formula & symmetry & system & experimental value & method & remark & room-temperature resistivity [μΩ cm] \\
\hline
In3AlN3P & P3m1 & - & - & PBEsol & doubtful & 71.6 \\
LaIrSn3 & I4mm & - & - & PBEsol & - & 32.8 \\
IrIn2 & P4/mmm & - & - & PBEsol & - & 10.1 \\
Pd3Pt & I4/mmm & - & - & PBEsol & - & 11.3 \\
NiP2 & Pnnm & - & - & PBEsol & - & 19.0 \\
CaScSb & P4/nmm & - & - & r²SCAN & doubtful & 87.5 \\
MoP2 & Cmc21 & +2.25% shear strain between [001] and [010] & unstrained MoP2 (orthorhombic Cmc21): resistivity 25.78 μΩ cm (single crystal, 300 K, four-probe resistivity) & r²SCAN & doubtful & 39.6 \\
Ta3NbW4 & P4/mmm & - & - & PBEsol & - & 5.7 \\